[GGA-PBEsol] ordered Sc0.8Al0.2N in I4/m, No. 87: VRH shear modulus G = 161.7 GPa, E_VRH = 388.7 GPa, C11 = 422.2 GPa, C12 = 119.7 GPa, C13 = 116.7 GPa
[GGA-PBEsol] ordered Na0.5Li0.5Br in P4/mmm, No. 123: VRH shear modulus G = 14.62 GPa, E_VRH = 36.62 GPa, frequency of the highest optical mode at Γ in the computed cell = 195.6 cm-1, energy of mixing ΔE_mix (reference states: NaBr and LiBr, both in space group Fm-3m) = 31.86 meV atom⁻¹, Voigt-Reuss-Hill Poisson ratio ν_VRH = 0.252, longitudinal wave speed cL in a polycrystal = 3.606 km s⁻¹
[PET-OMAD-S (machine-learned potential)] VWMoRu in F-43m, No. 216: VRH shear modulus G = 105.3 GPa, E_VRH = 278.9 GPa, C11 = 400.9 GPa, C12 = 196.0 GPa, C44 = 107.3 GPa, Voigt-Reuss-Hill Poisson ratio ν_VRH = 0.324
[SevenNet-0 (machine-learned potential)] ordered Sr0.5Ca0.5S2 in P2/c, No. 13: VRH shear modulus G = 8.90 GPa, E_VRH = 24.69 GPa, Voigt-Reuss-Hill Poisson ratio ν_VRH = 0.387, longitudinal wave speed cL in a polycrystal = 4.156 km s⁻¹, transverse acoustic velocity vT in polycrystalline form = 1.785 km s⁻¹, Debye temperature from elastic constants = 204.4 K
[MACE-MPA-0 (machine-learned potential)] PdAgN2 in R-3m: VRH shear modulus G = 42.63 GPa, E_VRH = 115.7 GPa, C11 = 169.4 GPa, C12 = 81.85 GPa, C13 = 118.7 GPa, C33 = 317.8 GPa
[GGA-PBEsol] ordered Cd0.75Hg0.25F2 in Pm, No. 6: VRH shear modulus G = 22.28 GPa, E_VRH = 60.62 GPa, frequency of the highest optical mode at Γ in the computed cell = 389.8 cm-1, energy of mixing ΔE_mix (reference states: HgF2 and CdF2, both in space group Pnma) = 1.210 meV atom⁻¹, Voigt-Reuss-Hill Poisson ratio ν_VRH = 0.361, longitudinal wave speed cL in a polycrystal = 3.626 km s⁻¹
[GGA-PBEsol] LuInSe2 in Cm (remark: doubtful: it relaxed to a cell whose proportions differ from the given one's by over 8%): VRH shear modulus G = 23.76 GPa, E_VRH = 60.21 GPa, C11 = 70.81 GPa, C12 = 23.74 GPa, C13 = 27.79 GPa
[MACE-MPA-0 (machine-learned potential)] TiZrCGe in P-6m2, No. 187: VRH shear modulus G = 78.30 GPa, E_VRH = 199.4 GPa, C11 = 252.2 GPa, C12 = 101.2 GPa, C13 = 102.8 GPa, C33 = 207.2 GPa
[PET-MAD-S 1.6 (machine-learned potential)] Rb2AuBr in Fm-3m, No. 225: VRH shear modulus G = 18.58 GPa, E_VRH = 44.29 GPa, C11 = 49.47 GPa, C12 = 11.23 GPa, C44 = 18.22 GPa, Voigt-Reuss-Hill Poisson ratio ν_VRH = 0.192
[MACE-MPA-0 (machine-learned potential)] TaRuNi4 in F-43m, No. 216: VRH shear modulus G = 115.1 GPa, E_VRH = 302.6 GPa, C11 = 414.2 GPa, C12 = 202.1 GPa, C44 = 121.5 GPa, Voigt-Reuss-Hill Poisson ratio ν_VRH = 0.315
[PET-OMAD-S (machine-learned potential)] AlB2-type ScB2: VRH shear modulus G = 181.2 GPa, E_VRH = 405.8 GPa, C11 = 472.1 GPa, C12 = 53.68 GPa, C13 = 60.22 GPa, C33 = 328.7 GPa [observed: Young's modulus = 480 GPa (experiment quoted from Levchenko et al.)]
[PET-OMat-S (machine-learned potential)] NbWIrCu in Pmm2: VRH shear modulus G = 87.25 GPa, E_VRH = 232.8 GPa, Voigt-Reuss-Hill Poisson ratio ν_VRH = 0.334, longitudinal wave speed cL in a polycrystal = 4.904 km s⁻¹, transverse acoustic velocity vT in polycrystalline form = 2.447 km s⁻¹, Debye temperature from elastic constants = 330.2 K
[GAM] In2Ga2BAs5 in I-4m2, No. 119: VRH shear modulus G = 34.66 GPa, E_VRH = 85.61 GPa, C11 = 101.1 GPa, C12 = 21.52 GPa, C13 = 35.49 GPa, C33 = 98.43 GPa
[HSE06+D3(BJ)] Ca2ICl3 in Cm: VRH shear modulus G = 9.48 GPa, E_VRH = 24.12 GPa, frequency of the highest optical mode at Γ in the computed cell = 281.0 cm-1, energy of mixing ΔE_mix (reference states: CaI2 and CaCl2, both in space group R-3m) = 17.98 meV atom⁻¹, Voigt-Reuss-Hill Poisson ratio ν_VRH = 0.273
[PET-MAD-S 1.6 (machine-learned potential)] HfCu3Se4 in P-43m, No. 215: VRH shear modulus G = 16.67 GPa, E_VRH = 42.02 GPa, C11 = 61.03 GPa, C12 = 13.32 GPa, C44 = 13.07 GPa, frequency of the highest optical mode at Γ in the computed cell = 257.3 cm-1
[MACE-MPA-0 (machine-learned potential)] MoNb2N3 in P6_3/mmc, No. 194: VRH shear modulus G = 127.6 GPa, E_VRH = 338.3 GPa, C11 = 498.1 GPa, C12 = 212.0 GPa, C13 = 236.7 GPa, C33 = 543.1 GPa
[PET-OMat-S (machine-learned potential)] Mg4Pt3AuGa2 in C2, No. 5: VRH shear modulus G = 31.91 GPa, E_VRH = 85.68 GPa, frequency of the highest optical mode at Γ in the computed cell = 279.6 cm-1, energy of mixing ΔE_mix (reference states: Mg2Pt2Ga and Mg2Au2Ga, both in space group Immm) = 1.642 meV atom⁻¹, Voigt-Reuss-Hill Poisson ratio ν_VRH = 0.343, longitudinal wave speed cL in a polycrystal = 3.785 km s⁻¹
[CHGNet 0.3.0 (machine-learned potential)] RuAlO4 in P21/c: VRH shear modulus G = 69.30 GPa, E_VRH = 184.0 GPa, Voigt-Reuss-Hill Poisson ratio ν_VRH = 0.328, longitudinal wave speed cL in a polycrystal = 7.175 km s⁻¹, transverse acoustic velocity vT in polycrystalline form = 3.632 km s⁻¹, Debye temperature from elastic constants = 560.4 K
[PET-OMAD-S (machine-learned potential)] Ti4Pt4Sn3Si in Amm2, No. 38: VRH shear modulus G = 59.66 GPa, E_VRH = 157.8 GPa, Voigt-Reuss-Hill Poisson ratio ν_VRH = 0.323, longitudinal wave speed cL in a polycrystal = 4.764 km s⁻¹, transverse acoustic velocity vT in polycrystalline form = 2.438 km s⁻¹, Debye temperature from elastic constants = 306.4 K
[Stillinger-Weber (force field)] Hg2Zn2Se3Te in C2, No. 5: VRH shear modulus G = 23.89 GPa, E_VRH = 63.20 GPa, Voigt-Reuss-Hill Poisson ratio ν_VRH = 0.323, longitudinal wave speed cL in a polycrystal = 3.620 km s⁻¹, transverse acoustic velocity vT in polycrystalline form = 1.853 km s⁻¹, Debye temperature from elastic constants = 206.7 K
[PET-OMAD-S (machine-learned potential)] W3Ga in Pm-3n: VRH shear modulus G = 112.2 GPa, E_VRH = 293.1 GPa, C11 = 469.5 GPa, C12 = 143.5 GPa, C44 = 87.05 GPa, Voigt-Reuss-Hill Poisson ratio ν_VRH = 0.306
[PET-MAD-S 1.6 (machine-learned potential)] NbHfC in P3m1, No. 156 (remark: doubtful: the cell is unstable against strain in DFT): VRH shear modulus G = 72.71 GPa, E_VRH = 190.4 GPa, C11 = 325.5 GPa, C12 = 82.87 GPa, C13 = 85.24 GPa, C33 = 338.6 GPa
[PET-OMAD-S (machine-learned potential)] GaAlB2N4 in Amm2, No. 38: VRH shear modulus G = 167.3 GPa, E_VRH = 413.1 GPa, Voigt-Reuss-Hill Poisson ratio ν_VRH = 0.235, Vickers hardness HV from an empirical formula = 25.26 GPa, longitudinal wave speed cL in a polycrystal = 10.46 km s⁻¹, transverse acoustic velocity vT in polycrystalline form = 6.160 km s⁻¹
[GGA-PBEsol] Ba4As2HBr in R-3m, No. 166: VRH shear modulus G = 12.87 GPa, E_VRH = 31.73 GPa, C11 = 52.75 GPa, C12 = 18.01 GPa, C13 = 17.03 GPa
[PET-OMat-S (machine-learned potential)] Hf4Ta3WSi4 in I-42m: VRH shear modulus G = 59.64 GPa, E_VRH = 159.9 GPa, frequency of the highest optical mode at Γ in the computed cell = 355.7 cm-1, Voigt-Reuss-Hill Poisson ratio ν_VRH = 0.341, longitudinal wave speed cL in a polycrystal = 4.508 km s⁻¹, transverse acoustic velocity vT in polycrystalline form = 2.215 km s⁻¹
[PET-MAD-S 1.6 (machine-learned potential)] Ca2MgAl6C6 in P-31m, No. 162: VRH shear modulus G = 102.2 GPa, E_VRH = 241.4 GPa, frequency of the highest optical mode at Γ in the computed cell = 690.0 cm-1, energy of mixing ΔE_mix (reference states: MgAl2C2 and CaAl2C2, both in space group P-3m1) = 10.87 meV atom⁻¹, Voigt-Reuss-Hill Poisson ratio ν_VRH = 0.181, longitudinal wave speed cL in a polycrystal = 9.397 km s⁻¹
[PET-MAD-S 1.6 (machine-learned potential)] Cu7Te in Fm-3m, No. 225: VRH shear modulus G = 37.14 GPa, E_VRH = 100.8 GPa, C11 = 142.5 GPa, C12 = 104.2 GPa, C44 = 57.75 GPa, Voigt-Reuss-Hill Poisson ratio ν_VRH = 0.356
[Stillinger-Weber (force field)] ZnCd2HgSe4 in Cm, No. 8: VRH shear modulus G = 27.78 GPa, E_VRH = 71.65 GPa, frequency of the highest optical mode at Γ in the computed cell = 302.5 cm-1, energy of mixing ΔE_mix (reference states: CdHgSe2 and ZnCdSe2, both in space group Cm) = 5.081 meV atom⁻¹, Voigt-Reuss-Hill Poisson ratio ν_VRH = 0.290, longitudinal wave speed cL in a polycrystal = 3.853 km s⁻¹
[GGA-PBEsol] CuAl2Se3Br in Cm: VRH shear modulus G = 19.53 GPa, E_VRH = 49.86 GPa, Voigt-Reuss-Hill Poisson ratio ν_VRH = 0.276, longitudinal wave speed cL in a polycrystal = 3.830 km s⁻¹, transverse acoustic velocity vT in polycrystalline form = 2.129 km s⁻¹
[PET-OMAD-S (machine-learned potential)] Al2SiTe in I-42d, No. 122: VRH shear modulus G = 26.39 GPa, E_VRH = 68.03 GPa, C11 = 77.37 GPa, C12 = 42.48 GPa, C13 = 41.17 GPa, C33 = 78.72 GPa
[PET-OMat-S (machine-learned potential)] TiHfCAs in P-6m2: VRH shear modulus G = 104.0 GPa, E_VRH = 258.3 GPa, C11 = 266.5 GPa, C12 = 97.78 GPa, C13 = 118.2 GPa, C33 = 303.2 GPa
[MACE-MPA-0 (machine-learned potential)] BaNb2O6 in C2/m, No. 12: VRH shear modulus G = 35.68 GPa, E_VRH = 92.61 GPa, frequency of the highest optical mode at Γ in the computed cell = 796.1 cm-1, Voigt-Reuss-Hill Poisson ratio ν_VRH = 0.298, longitudinal wave speed cL in a polycrystal = 5.121 km s⁻¹, transverse acoustic velocity vT in polycrystalline form = 2.748 km s⁻¹